| Compound | Symmetry | Case | Functional | Remark | Highest zone-center phonon frequency [cm⁻¹] | experiment |
|---|---|---|---|---|---|---|
| ScAlN2 | P4/mmm | - | DFT (PBEsol) | without LO-TO splitting | 633 | - |
| Be2RuPt | #123 | strained +1.2% in shear between [100] and [001] | DFT (PBEsol) | without LO-TO splitting | 505 | - |
| anhydrous lithium hydroxide (LiOH) | #129 | uniaxial [110] strain of -2.4%, laterally clamped | PBE+D3(BJ) | without LO-TO splitting | 3787 | unstrained LiOH (P4/nmm): highest zone-centre phonon 3678 cm⁻¹ (powder, infrared absorption) |
| B2 ZrRu | Pm-3m | - | DFT (PBE) | without LO-TO splitting | 181 | - |
| In4TeSeS2 | #156 | - | MACE-MPA-0+D3(BJ) (machine-learned potential) | without LO-TO splitting | 263 | - |
| Ba3CaF8 | #221 | - | DFT (PBE) | without LO-TO splitting | 330 | - |
| PbSnSSe | #123 | -1% [110] uniaxial strain | DFT (PBE) | without LO-TO splitting | 101 | - |
| rock-salt ZrN | Fm-3m | - | DFT (PBE) | without LO-TO splitting | 481 | - |
| Pb2TiHfO6 | #123 | - | SevenNet-l3i5 (machine-learned potential) | without LO-TO splitting | 770 | - |
| SnSi3O8 | #115 | - | SevenNet-0 (machine-learned potential) | without LO-TO splitting | 1171 | - |
| AgBiF4 | #65 | - | DFT (PBEsol) | without LO-TO splitting | 426 | - |
| chalcopyrite lithium indium ditelluride | - | (001)-plane biaxial strain: +3% | DFT (PBE) | without LO-TO splitting | 280 | - |